DFT results

formula	symmetry	system	theory	remark	result	observed
ordered Sr2Zr0.5Ti0.5MnO6	I4/mmm	-	LDA	not the ground state	formation energy -3.11 eV per atom	-
GaScMgO4 (11-20)	R3m	film thickness 4.9 Å	revTPSS	-	calculated minimum direct band gap 3.236 eV	-
CdI2-type platinum diselenide	-	-	PBE+D3(BJ)	-	mean atomic volume 19.7 Å³/atom	volume 20.18 Å³/atom (diffraction)
GeGa2Sb2Te7	P3m1	Sn-on-Ga substitution (site 1 of 2), 1-in-8 replacement	WC	-	electronic density of states near the Fermi level (within about 0.4 eV) 0.424 states/eV per atom	-
AlInO3	Cm	-	SevenNet-l3i5 (machine-learned potential)	-	Voigt–Reuss–Hill shear modulus 35.07 GPa; E_VRH 97.98 GPa; highest phonon frequency at q = 0 for the cell used in the calculation 755.1 cm-1; Poisson's ratio (Voigt–Reuss–Hill average) 0.397; polycrystalline longitudinal sound velocity 6.201 km s⁻¹; polycrystalline transverse sound velocity 2.565 km s⁻¹	-
Cd5MgSe5Te	Cm	Sb-on-Cd substitution (site 2 of 5), 1-in-15 replacement	SevenNet-0+D3(BJ) (machine-learned potential)	-	energy of substitution 1.31 eV	-
InGa2P3	P3m1	(11-20) surface, 5.9 Å film	PBE+D3(BJ)	doubtful: it includes the strain energy of another functional's geometry	surface energy σ 0.96 J m⁻²	-
ZnMg5O6	C2/m	neutral Mg monovacancy (site 3 of 3), 24-atom simulation cell, with respect to the elemental phases	PBEsol	doubtful: it includes the strain energy of another functional's geometry	formation energy 8.27 eV	-
B1 scandium monosulfide (110)	-	film thickness 14.6 Å	BLYP	-	surface energy σ 0.80 J m⁻²	-
ordered YTa0.5Nb0.5O4	C2	-	r²SCAN+rVV10	-	calculated widest band gap in the vicinity of the Fermi level 4.150 eV; calculated energy gap between occupied and unoccupied states 4.150 eV	-
Ru5Rh2	C2/m	(100) surface, 4.4 Å film	MACE-MPA-0 (machine-learned potential)	-	surface energy σ 2.59 J m⁻²	-
Zr2HfN3	I4/mmm	-	MACE-MPA-0 (machine-learned potential)	-	mean atomic volume 12.1 Å³/atom	-